| Formula | Space group | experiment | Method | Remark | Result |
|---|---|---|---|---|---|
| Ba2InTe5Y | Cmc2_1, No. 36 | a = 4.514, b = 20.087, c = 14.093 Å (153 K, diffraction, on the paper's own axes) | r2SCAN0 | - | lattice parameter a 4.551 angstrom; length of lattice vector b 20.420 angstrom; unit-cell edge length c 14.319 angstrom |
| Cl2Hg | Pnma, No. 62 | a = 12.776, b = 5.986, c = 4.333 Å (on the paper's own axes) | revPBE | it relaxed far from the starting structure | lattice parameter a 15.693 angstrom; length of lattice vector b 8.480 angstrom; unit-cell edge length c 4.821 angstrom |
| tetragonal Si3Ta5 | - | a = 6.516, c = 11.873 Å (experimental value quoted from Jiang and Junru 1988) | HSE06 | - | lattice parameter a 6.524 angstrom; unit-cell edge length c 11.766 angstrom |
| K2O4W | C2/m, No. 12 | a = 12.39, b = 6.105, c = 7.56 Å (crystal structure determination, on the paper's own axes) | BLYP | - | lattice parameter a 12.656 angstrom; length of lattice vector b 6.365 angstrom; unit-cell edge length c 7.764 angstrom; lattice parameter β 116.34 ° |
| BaH2 | Pnma, No. 62 | a = 6.792, b = 4.168, c = 7.858 Å (diffraction, on the paper's own axes) | optB88-vdW | - | lattice parameter a 6.760 angstrom; length of lattice vector b 4.120 angstrom; unit-cell edge length c 7.840 angstrom |
| stephanite (Ag5S4Sb) | - | a = 7.833, b = 12.458, c = 8.527 Å (single crystal, 293 K, single-crystal X-ray diffraction, on the paper's own axes) | vdW-DF2 | - | lattice parameter a 7.987 angstrom; length of lattice vector b 13.012 angstrom; unit-cell edge length c 9.711 angstrom |
| orthorhombic PdSe2 | Pbca | a = 5.72, b = 5.8, c = 7.67 Å (diffraction, on the paper's own axes) | GGA-PBE | - | lattice parameter a 5.778 angstrom; length of lattice vector b 5.933 angstrom; unit-cell edge length c 8.716 angstrom |
| rock-salt RbBr | Fm-3m | a = 6.889 Å (fcc, 298 K) | GGA-PBEsol | - | lattice parameter a 6.845 angstrom |
| Mg3N4SiSr | I4_1/a, No. 88 | a = 11.495, c = 13.512 Å (293 K, diffraction) | HSE06 | - | lattice parameter a 11.504 angstrom; unit-cell edge length c 13.521 angstrom |
| NaBH4 | P42/nmc | a = 4.354, c = 5.907 Å (tetragonal, 78 K, body-centred cell, X-ray diffraction) | revPBE | - | lattice parameter a 4.488 angstrom; unit-cell edge length c 6.019 angstrom |
| ThSi2-type BaGe2 | - | a = 4.769, c = 14.737 Å | rVV10 | - | lattice parameter a 4.838 angstrom; unit-cell edge length c 15.040 angstrom |
| scheelite-type BaMoO4 | I41/a | a = 5.57, c = 12.79 Å (H0_4 type) | GGA-PBEsol | - | lattice parameter a 5.576 angstrom; unit-cell edge length c 12.635 angstrom |
| orthorhombic PdS2 | Pbca | a = 5.46, b = 5.541, c = 7.531 Å (powder, on the paper's own axes) | HSE06 | - | lattice parameter a 5.436 angstrom; length of lattice vector b 5.528 angstrom; unit-cell edge length c 8.822 angstrom |
| BaO9Si3Ti | P-6c2, No. 188 | a = 6.643, c = 9.757 Å (benitoite) | r2SCANh | - | lattice parameter a 6.638 angstrom; unit-cell edge length c 9.770 angstrom |
| trigonal F6Li2Zr | - | a = 4.98, c = 4.66 Å (diffraction) | B3LYP | - | lattice parameter a 5.011 angstrom; unit-cell edge length c 4.683 angstrom |
| hexagonal InSc3 | - | a = 6.421, c = 5.183 Å (D0_19) | revPBE+D3 | - | lattice parameter a 6.291 angstrom; unit-cell edge length c 5.122 angstrom |
| BeBr2 | Ibam | a = 5.569, b = 10.405, c = 5.543 Å (diffraction, on the paper's own axes) | PBE0 | - | lattice parameter a 6.454 angstrom; length of lattice vector b 11.825 angstrom; unit-cell edge length c 5.561 angstrom |
| CuNb3O8 | P2_1/c, No. 14 | a = 7.536 Å (powder X-ray diffraction, on the paper's own axes) | HSE06 | - | lattice parameter a 7.575 angstrom; length of lattice vector b 5.041 angstrom; unit-cell edge length c 15.449 angstrom; lattice parameter β 107.02 ° |
| CeRh3 | Pm-3m, No. 221 | a = 4.023 Å (diffraction) | SCAN | - | lattice parameter a 4.016 angstrom |
| hexagonal ErSi2 | - | a = 3.78 Å (hexagonal) | RPBE | - | lattice parameter a 4.125 angstrom; unit-cell edge length c 3.916 angstrom |
| B32 AlLi | - | a = 6.376 Å | BLYP | - | lattice parameter a 6.419 angstrom |
| O5S2Sm2Ti2 | I4/mmm, No. 139 | a = 3.819, c = 22.964 Å (diffraction) | PBE+D3 | - | lattice parameter a 3.812 angstrom; unit-cell edge length c 23.010 angstrom |
| Ba | Im-3m, No. 229 | a = 5.02 Å (bcc) | r²SCAN | - | lattice parameter a 5.067 angstrom |
| S3Ti | P2_1/m, No. 11 | a = 4.973, b = 3.405, c = 8.815 Å (powder XRD at room temperature, on the paper's own axes) | r2SCAN+rVV10 | - | lattice parameter a 4.996 angstrom; length of lattice vector b 3.402 angstrom; unit-cell edge length c 8.818 angstrom; lattice parameter β 97.44 ° |